Within SCAN, HfTi₂SnS₈ in C2/m, no. 12 (remark: doubtful: it includes the strain energy of another functional's geometry) is found to have a formation energy of -1.3 eV per atom. Experiment gives unstrained CuInO2 (3-layer polytype, R-3m) a highest zone-centre phonon of 678 cm⁻¹ (powder, Raman). 2H-CuInO₂ (applied [112̄0]–[0001] shear of +3.6%) was studied in PET-OMAD-S (machine-learned potential) (remark: without LO-TO splitting), where its highest zone-center phonon frequency equals 706 cm⁻¹. ordered Ta₀.₇₅Nb₀.₂₅C in Pmmm, no. 47 (ε = +1.5% along [001], all other strain components zero) was studied in PBE, where its energy relative to the unstrained cell equals 4.010 meV/atom and its uniaxial stress, positive in tension equals 8.552 GPa. Fe3Co4Ni2Ge3 in P-3m1 (on the lattice of Fe3Co4Ni2Si3) was studied in LDA, where its computed band gap equals 0.0 eV.